Calculated properties

With r2SCAN+rVV10, we obtain for alpha-Ca a V/N of 42.7 Å3/atom. Experimentally, Ca (Fm-3m) has a volume of 43.93 Å³/atom (298 K, diffraction). With r2SCAN, we obtain for CsCuThSe3 (space group Cmcm) a crystal density of 5.93 g/cm3, a ΔE vs. competing phases of -93 meV/atom and a cohesive energy E_c of 4.59 eV/atom. With r2SCAN, we obtain for Cu2Mg3GeO6 (space group C2/m) a V/N of 10.6 Å3/atom. Calculations on Al2N6W3 (space group P6_322) with HSE06 yield a calculated E_g^dir of 1.94 eV and a calculated E_g^SOC of 1.14 eV.